Computed values

Compound & Symmetry & System & Theory & Remark & Result & measured \\
\hline
GaTh3N5 & Pnma & no spin & r2SCANh & - & heat of formation -1.5 eV per atom & - \\
TiFeRuSi & P4/nmm & - & r2SCAN & - & net magnetization 0.0 μB/atom & - \\
FePtO3 & R-3 & - & r2SCAN+U & - & ρ 8.94 g/cm³ & - \\
Zr2Sc & R-3m, no. 166 & - & r2SCAN & - & ρ 5.31 g/cm³; signed distance to the hull of all other phases (positive above) 49 meV atom⁻¹; cohesion energy 5.10 eV per atom; Fermi-level density of states 1.22 per eV per atom & - \\
β-YDS & - & temperature: 300 & r2SCAN & - & phonon thermal conductivity κ_ph in the direction where it is highest, from the Boltzmann equation with r2SCAN at 300 K 10.62 W/m·K; isotropic average of the lattice thermal conductivity tensor at 300 K without isotopic disorder (phonon Boltzmann equation, r2SCAN meta-GGA) 8.28 W/m·K; proportion of heat-carrying phonon scattering due to four-phonon interactions in an r2SCAN BTE calculation at 300 K 16.2 %; phonon mean-free-path at a normalised accumulated thermal conductivity of 0.5 at 300 K (Peierls–Boltzmann equation, r²SCAN) 33.9 nm; κ_lat along the a axis at 300 K from the phonon Boltzmann equation in r2SCAN 10.60 W/m·K; κ_ph(300 K) parallel to b from the Peierls–Boltzmann equation at the r²SCAN level 5.93 W/m·K & thermal conductivity = 6.3 W/(m K) (polycrystal, 295 K, steady-state thermoreflectance) \\
BaCdTi2O6 & Fm-3m & (211) surface & r2SCAN & - & E_surf 0.6 J/m2 & - \\
(110)-oriented TiMgCs2Te4 surface & C2/c, no. 15 & - & r2SCAN+rVV10 & - & E_surf 0.3 J/m2 & - \\
NdB2C & Pmma, no. 51 & - & phonons alone in r2SCAN, at 300 K & - & electron λ_mfp (300 K, r2SCAN) 8.6 nm & - \\
titanium silicocarbide MAX phase & - & spin-orbit: if heavy & r2SCAN & - & r2SCAN square-wire resistivity ρ (w = 8 nm, T = 300 K, any SOC correction included) 32.6 micro-ohm cm & - \\
Cd2OTe & I-42d, no. 122 & - & r2SCAN & - & phonon mean-free-path at a normalised accumulated thermal conductivity of 0.5 at 300 K (Peierls–Boltzmann equation, r²SCAN) 45.4 nm; proportion of heat-carrying phonon scattering due to four-phonon interactions in an r2SCAN BTE calculation at 300 K 16.0 % & - \\
In2AgLa3Se8 & I-42d, no. 122 & temperature: 300, mass of: Ag, mass: 23.0 & Boltzmann equation in r2SCAN, with Ag's mass set to 23 & - & share of κ_lat due to interband phonon tunnelling at 300 K (r2SCAN, Boltzmann equation, mass substitution on one element) 54.99 %; r2SCAN BTE 4ph share of heat-carrying phonon scattering at T = 300 K with mass substitution on one element 24.1 %; κ-weighted median phonon MFP at 300 K with mass substitution on one element (Boltzmann transport, r2SCAN meta-GGA) 17.4 nm; BTE-calculated LTC along the a axis at 300 K using r2SCAN with one element assigned a different mass 0.43 W/m·K; phonon thermal conductivity along the b axis at T = 300 K from r²SCAN Boltzmann transport calculations with the mass of one atomic species modified 0.43 W/m·K; κ_L along c at 300 K (r2SCAN BTE, mass of one atomic species changed) 0.48 W/m·K & - \\
(151)-oriented TiIn2S5 surface & C2/m, no. 12 & - & r2SCAN+rVV10 & - & E_surf 0.5 J/m2 & - \\
Ga2(SeO4)3 & R-3 & - & HSE06 & - & net magnetization 0.0 μB/atom & - \\
MgCd2As2 & P-3m1 & - & HSE06 with spin-orbit coupling & - & computed VBM–CBM gap 0.5 eV & - \\
BiLuO3 & R3c, no. 161 & - & Boltzmann equation in r2SCAN & - & ratio of coherence conductivity κ_c to total lattice thermal conductivity κ_L at 300 K (BTE with the r2SCAN functional) 11.00 %; max/min LTC anisotropy at 300 K (DFT-r2SCAN + BTE) 1.01; lowest directional κ_L at 300 K (r2SCAN, phonon BTE) 3.46 W/m·K; average frequency-normalised phonon linewidth at 300 K (Boltzmann transport, r2SCAN) 4.10 %; orientationally averaged κ_lat at 300 K from r2SCAN 3.47 W/m·K & - \\
CdTa2N4 & Fd-3m & - & r2SCAN & - & shear modulus μ 103 GPa; tensile modulus 267 GPa & - \\
HfPt2O6 & P-31m, no. 162 & temperature: 300 & Boltzmann equation in PET-MAD, on a structure that the potential relaxed and DFT didn't & - & wave-like tunneling fraction of κ_L at 300 K from the Boltzmann transport equation with a machine learning potential 1.00 %; 4ph share of the total scattering rate of heat-carrying phonons at 300 K (phonon BTE with an ML potential) 3.0 %; MFP below which phonons contribute 50% of κ_lat at 300 K (ML potential, BTE) 104.1 nm; 300 K lattice thermal conductivity (LTC) along a from the Peierls–Boltzmann equation using a machine-learned potential 32.38 W/m·K; κ_lat along the b axis at 300 K from the phonon Boltzmann equation with a machine-learned potential 32.38 W/m·K; c-axis lattice thermal conductivity at 300 K from the Boltzmann transport equation with a machine-learned potential 21.22 W/m·K & - \\
Ti2O2Te & I4/mmm & - & Meep, on r2SCAN+U with the gap of HSE06 & - & wire grid polarizer contrast ratio at 365 nm 27.7 dB; wire grid polarizer transmission (365 nm) 65 % & - \\
InLiSeS & P3m1, no. 156 & - & r2SCAN & - & ρ 4.38 g/cm³; signed distance to the hull of all other phases (positive above) 77 meV atom⁻¹; cohesion energy 3.38 eV per atom & - \\
Nb2ScN2H & P-3m1, no. 164 & - & r2SCAN & - & net magnetization 0.0 μB/atom & - \\
(100)-oriented BeAu2 surface & Pnnm, no. 58 & - & r2SCAN & perhaps lowered by a distortion & E_surf 0.8 J/m2 & - \\
Zr4Y2O11 & Cm, no. 8 & start: r²SCAN, carriers: holes & G₀W₀@r2SCAN, with spin-orbit coupling where it matters, averaged at 300 K, over all directions & - & average effective mass of holes in one-shot GW 2.27 m_0 & - \\
U2Mo2C3 & C2/m & - & r2SCAN & - & shear modulus μ 92 GPa; tensile modulus 228 GPa & - \\
AgCsTe & P6_3/mmc, no. 194 & - & r2SCAN & - & clamped-ion permittivity ε_∞ computed with the r2SCAN functional 6.28 & - \\